Simulation summary

With r2SCAN, we obtain for monoclinic MoNbAs₄ (space group Cm, monoclinic) a V/N of 17.6 A^3/atom.

With rSCAN, we obtain for HfSiCSn (space group P3m1) (remark: doubtful: it includes the strain energy of another functional's geometry) a heat of formation of 0.51 eV/atom.

Calculations on cubic ZnTlY₃P₄ (space group P4̄3m, cubic) with BLYP yield a heat of formation of -0.98 eV/atom.

In the lab, Ir2YSi2 (ThCr2Si2-type (low-temperature polymorph), I4/mmm) at ambient pressure shows a = 4.048 Å (300 K, powder XRD). With LDA, we obtain for ThCr2Si2-type Ir₂YSi₂ (at 6 GPa) a lattice parameter along the a axis of 3.978 Å, a unit cell dimension c of 9.735 Å, a density ρ of 11.41 g/cm³, a nearest-neighbor distance averaged over all atoms of 2.487 Å and a relative change in volume ΔV/V0 of -2.789 %.

Calculations on tetragonal ordered In₀.₅Ga₀.₅Se (space group P4/mmm, tetragonal) (+1.5% biaxial strain in the (001) plane) with PET-OMAD-S (machine-learned potential) yield a strain energy per atom of 2.670 meV atom⁻¹ and a half-trace of the in-plane stress tensor (compression negative) of 1.226 GPa.

Calculations on trigonal Sc₂Ge₂S₅ (space group P3̄m1, trigonal) with LDA (VWN) yield a me* of 0.35 m0.

When InP (F-43m) is measured, the volume is 25.03 Å³/atom (diffraction). With PET-MAD-S 1.6 (machine-learned potential), we obtain for zinc-blende indium phosphide (space group F4̄3m, cubic) a V/N of 25.7 A^3/atom.

Calculations on γ-silicon nitride with vdW-DF2 yield a relative energy vs. the P63/m polymorph of 250.2 meV atom⁻¹.

With r2SCAN, we obtain for Sc2In3AlN6 (space group Pm) (+1% uniaxial strain along [100]) (remark: doubtful) a directionally averaged hole effective mass (harmonic mean) of 0.766 m0.

Calculations on TiPdTe4 (space group P-3m1) with rev-vdW-DF2 yield a V/N of 26.2 A^3/atom.

With PBEsol, we obtain for monoclinic ZnBe₃O₃Se (space group Pm, monoclinic) (-0.75% uniaxial strain along [100]) a maximum distance from Se to its first-shell neighbors of 2.682 Å and a mean strain normal to the load axis of 0.200 %.

Calculations on Pb3HgTe4 (space group R-3m) with PET-OMat-S (machine-learned potential) yield a lowest Γ-point phonon frequency excluding acoustic modes (imaginary reported as negative) of 15.14 cm-1.

Calculations on orthorhombic ordered Hf₀.₅Zr₀.₅Se₂ (space group Pmmn, orthorhombic) with PBE yield a me* of 0.49 m0.

Calculations on trigonal ordered Sn₀.₂₅Si₀.₇₅ (space group P3m1, trigonal) (at 3 GPa) with PET-OMat-S (machine-learned potential) yield a lowest Γ-point phonon frequency excluding acoustic modes (imaginary reported as negative) of 62.89 cm-1.

Calculations on monoclinic Zn₅MgO₆ (space group Cm, monoclinic) (-0.8% biaxial strain in the (001) plane) with rigid-ion Morse (force field) yield a V/N of 11.6 A^3/atom.

With PBEsol, we obtain for monoclinic Al₄LiNa₃O₈ (space group C2, monoclinic) a density ρ of 2.664 g/cm³, a nearest-neighbor distance averaged over all atoms of 1.869 Å, a lattice parameter along the a axis of 7.613 Å, a b-axis lattice constant of 7.393 Å, a unit cell dimension c of 6.908 Å and a conventional-cell β of 90.02 degrees.

With PBE+D3, we obtain for tetragonal Ge₂CO₂ (space group I4̄m2, tetragonal) a V/N of 12.4 A^3/atom.

Calculations on a sheet of HfTe2 with PW91 yield a WF of 4.79 eV.

Calculations on LuS (space group F-43m) with PBE yield a density of states within about 0.2 eV of the Fermi energy of 0.507 states/eV per atom, a mean Fermi velocity ⟨vF⟩ of 5.885 10⁵ m/s, a Hill shear modulus of 13.83 GPa, a VRH Young's modulus of 38.80 GPa and an energy relative to the rock-salt phase of 376.4 meV atom⁻¹.

With PBEsol, we obtain for orthorhombic SiWO₄ (space group Cmmm, orthorhombic) a bulk modulus K of 306 GPa.

Calculations on Na6AsBi (space group P-6m2) with PET-MAD-S 1.6 (machine-learned potential) yield a Hill shear modulus of 9.95 GPa, a VRH Young's modulus of 25.65 GPa, a single-crystal elastic constant C11 of 38.12 GPa, a single-crystal elastic constant C12 of 19.24 GPa, a single-crystal elastic constant C13 of 4.85 GPa and a single-crystal elastic constant C33 of 48.58 GPa.

Calculations on orthorhombic ordered W₀.₅Mo₀.₅Se₃ (space group Pmma, orthorhombic) (at 2 GPa) with PBE+D3(BJ) yield a maximum distance from Mo to its first-shell neighbors of 2.468 Å and a relative change in volume ΔV/V0 of -6.342 %.

Calculations on Fe2CoNi (space group P4/mmm) with MACE-MPA-0 (machine-learned potential) yield a heat of formation of 0.02 eV/atom.

Calculations on orthorhombic Co₂SrO₃ (space group Cmmm, orthorhombic) (no spin) with SCAN yield a density of states within about 0.4 eV of the Fermi energy of 0.736 states/eV per atom.

Calculations on InBP2 (space group R3m) with PET-OMAD-S (machine-learned potential) yield a lowest Γ-point phonon frequency excluding acoustic modes (imaginary reported as negative) of 99.58 cm-1.

Calculations on Li2Na3Ag3Se4 (space group Cm) with RPBE (remark: doubtful: it includes the strain energy of another functional's geometry) yield a heat of formation of -0.68 eV/atom.

Calculations on cubic Pb₃SiO (space group Pm3̄m, cubic) with PBE yield a lowest Γ-point phonon frequency excluding acoustic modes (imaginary reported as negative) of -91.23 cm-1.

With PBE, we obtain for rhombohedral CdPb₃S₄ (space group R3̄m, rhombohedral) a calculated energy gap of 0.60 eV.

Experimentally, unstrained K2Si2O5 (Cc) has a volume of 15.15 Å³/atom (150 K, diffraction). With PET-OMAD-S (machine-learned potential), we obtain for K2Si2O5 (space group I41/a) (+2% biaxial strain in the (110) plane) a V/N of 16.7 A^3/atom.

Calculations on monoclinic SbNbCl₈ (space group C2/m, monoclinic) (at 0.5 GPa) with vdW-DF-cx yield a density of states within about 0.2 eV of the Fermi energy of 0.203 states/eV per atom.

Calculations on a nanosheet of MoNbS₄ (on the lattice of NbMoSe4) with PBEsol yield a WF of 6.15 eV.

With PBE+D3(BJ), we obtain for orthorhombic La₂Rb₂Sb₂O (space group Imm2, orthorhombic) (remark: doubtful: it includes the strain energy of another functional's geometry) a heat of formation of -1.16 eV/atom.